At the vdW-DF level, beta-tin germanium shows a volume of 21.8 Å³/atom. Experimentally, Ge (Fd-3m) has a volume of 22.63 Å³/atom (diffraction).
According to MACE-MPA-0 (machine-learned potential), CdB2HfO6 (space group R-3, no. 148) (+2.4% isotropic strain within the (0001) plane) has a volume of 11.5 Å³/atom.
According to PBEsol, Zn3S2Se (space group P3m1, no. 156) has a volume of 20.3 Å³/atom.
According to PBEsol, GaBN2 (space group P-4m2, no. 115) has a volume of 8.4 Å³/atom.
According to PET-OMat-S (machine-learned potential), octalithium stannate (Li8SnO6) (space group R-3, no. 148) (-2% isotropic strain within the (10-10) plane) has a volume of 8.8 Å³/atom. When unstrained Li8SnO6 (R-3) is measured, the volume is 8.77 Å³/atom (diffraction).
According to PBE, TaNb2BiO10 (space group Amm2, no. 38) has a volume of 18.1 Å³/atom.
According to r²SCAN+D3(BJ), In3PAsSb (space group Cm, no. 8) has a volume of 29.1 Å³/atom.
At the rVV10 level, Hf3MoS8 (space group P-3m1) shows a volume of 21.6 Å³/atom.
According to PBE, face-centered cubic hafnium metal has a volume of 22.6 Å³/atom. In experiments on Hf (P63/mmc), the volume is 22.35 Å³/atom (diffraction).
According to PET-OMAD-S (machine-learned potential), Lu3InN4 (space group I4/mmm) has a volume of 12.7 Å³/atom.
According to PBE, cubic perovskite CsHgCl3 has a volume of 31.5 Å³/atom. When CsHgCl3 (Pm-3m) is measured, the volume is 32.20 Å³/atom (diffraction).
At the PBEsol level, MoMn5Ir2 (space group Amm2, no. 38) (-1.6% isotropic strain within the (010) plane) shows a volume of 11.8 Å³/atom.